Calculated properties

r2SCAN+rVV10 run on tetragonal As16Cd4In8MnSn3 (#119) finished: shear modulus = 21 GPa, Young's modulus = 56 GPa
r2SCAN run on monoclinic CrS8Ti4 (#12) finished: shear modulus = 48 GPa, Young's modulus = 115 GPa
r2SCAN run on orthorhombic IrY3 (#62) finished: shear modulus = 20 GPa, Young's modulus = 55 GPa
r2SCAN+rVV10 run on Ge4Se3S (P-1) finished: shear modulus = 21 GPa, Young's modulus = 51 GPa
r2SCAN run on A15 Cr3Ge finished: shear modulus = 105 GPa, Young's modulus = 212 GPa
r2SCAN+rVV10 run on cubic PtSbSe (#198) finished: shear modulus = 43 GPa, Young's modulus = 114 GPa
r2SCAN run on WMn2Ni9 (P4/mmm) finished: shear modulus = 106 GPa, Young's modulus = 272 GPa
r2SCAN+U+rVV10 run on monoclinic InO8Te2V (#14) finished: shear modulus = 33 GPa, Young's modulus = 81 GPa
r2SCAN run on monoclinic AsCoP (#14) finished: shear modulus = 122 GPa, Young's modulus = 292 GPa
r2SCAN run on orthorhombic Ge7O16Pb (#71) finished: shear modulus = 122 GPa, Young's modulus = 310 GPa
r2SCAN run on hexagonal Cu9Mg2Sr (#194) finished: shear modulus = 43 GPa, Young's modulus = 112 GPa
r2SCAN run on hexagonal AsMnNi (#189) finished: shear modulus = 51 GPa, Young's modulus = 134 GPa
r2SCAN run on Ti3AlC2 (P63/mmc) finished: shear modulus = 138 GPa, Young's modulus = 326 GPa [measured: shear modulus 124 GPa (295 K, pulse-echo ultrasound), Young's modulus 260 GPa (polycrystal, nanoindentation)]
r2SCAN+rVV10 run on rhombohedral AuK3Se2 (#167) finished: shear modulus = 8 GPa, Young's modulus = 22 GPa
r2SCAN run on trigonal BiO6RuTi (#149) finished: shear modulus = 67 GPa, Young's modulus = 174 GPa
r2SCAN run on triclinic B10Ca5O30Sn4Ti (#2) finished: shear modulus = 64 GPa, Young's modulus = 165 GPa
r2SCAN run on rhombohedral AsKMgO4 (#148) finished: shear modulus = 33 GPa, Young's modulus = 84 GPa
r2SCAN run on orthorhombic Al20O48RuY11 (#22) finished: shear modulus = 108 GPa, Young's modulus = 271 GPa
r2SCAN+U+rVV10 run on 2H delafossite silver aluminum oxide finished: shear modulus = 63 GPa, Young's modulus = 170 GPa
r2SCAN+rVV10 run on InSbS4 (P2/m) finished: shear modulus = 21 GPa, Young's modulus = 53 GPa
r2SCAN+rVV10 run on CsDyCdSe3 (Cmcm) finished: shear modulus = 18 GPa, Young's modulus = 45 GPa
r2SCAN run on orthorhombic BCaO4Y (#62) finished: shear modulus = 50 GPa, Young's modulus = 129 GPa
r2SCAN run on orthorhombic MnSiZr (#62) finished: shear modulus = 99 GPa, Young's modulus = 236 GPa
r2SCAN run on cubic AgCd2 (#225) finished: shear modulus = 3 GPa, Young's modulus = 8 GPa